First-principles data

Ag1 Cu4 Ni1 Sn2 (Pm, monoclinic) was studied in SevenNet-0 (machine-learned potential), where its B_0 equals 118 GPa.
Within MACE-MPA-0 (machine-learned potential), Ba2 Co1 Mg4 Pt1 (Amm2, orthorhombic) (Amm2 order with 67% unlike pairs) is found to have an atomic volume of 26.9 A^3/atom.
La2 Li1 Mg1 Ru2 Si4 (C222, orthorhombic) (+3% biaxial strain in the (001) plane) was studied in vdW-DF2, where its atomic volume equals 20.5 A^3/atom.
marcasite FeS2 was studied in HSE06, where its calculated direct band gap equals 3.057 eV.
Ge1 Pt4 Te5 (R-3m, rhombohedral) was studied in HSE06, where its E_f equals -0.22 eV per atom.
WC-type MoN (P-6m2, hexagonal) was studied in LDA, where its atomic volume equals 9.7 A^3/atom. Experimentally, MoN (P63mc) has a volume of 10.01 Å³/atom (diffraction).
Ba1 C2 Co1 O6 (R-3m, rhombohedral) (spins alternating (10-10) planes) was studied in HSE12s, where its magnetic moment equals 0.00 μ_B/atom.
ordered Ga0.8Al0.2P0.6As0.4 (Imm2, orthorhombic) was studied in r2SCAN, where its longitudinal sound velocity v_l (polycrystalline) equals 5.965 km/s, its shear sound speed (polycrystalline) equals 3.505 km/s and its Debye temperature Θ_D from the average sound velocity equals 417.5 K.